Simulation summary

Al3AsBi3In (Amm2, orthorhombic)
functional: HSE06
V/N: 31 Å³/atom

Ag3Pt (Pm-3m, cubic), +2% uniaxial strain along [111]
functional: MS-PBEl
V/N: 17 Å³/atom

Mg2GeO4 (Imma)
functional: rigid-ion Morse (force field)
V/N: 11 Å³/atom
lab value: Mg2GeO4 (Fd-3m): volume 10.01 Å³/atom (diffraction)

Sn2YZn (P4/nmm, tetragonal)
functional: HISS
V/N: 23 Å³/atom

ZnPt2In (Pmm2), +1% biaxial strain in the (010) plane
functional: rMS-RPBEl
V/N: 16 Å³/atom

BrCa2Cl5Li2 (P1, triclinic)
functional: PBEsol
V/N: 23 Å³/atom

Pb4S4TeZn (Imm2, orthorhombic)
functional: GAM
V/N: 36 Å³/atom

Al3As2InP2 (P-4m2, tetragonal)
functional: PBEsol
V/N: 23 Å³/atom

beta′-MoO3
functional: PET-OMAD-S (machine-learned potential)
V/N: 14 Å³/atom
lab value: volume 13.18 Å³/atom (diffraction)

Hf4RuV (P4/mmm, tetragonal)
functional: optPBE-vdW
remark: not the ground state
V/N: 19 Å³/atom

löllingite (As2Fe), at 2 GPa
functional: PBEsol
V/N: 15 Å³/atom
lab value: As2Fe (Pnnm) at ambient pressure: volume 15.23 Å³/atom (diffraction)

AgHfNbO5 (C2/c, monoclinic)
functional: PBEsol
V/N: 16 Å³/atom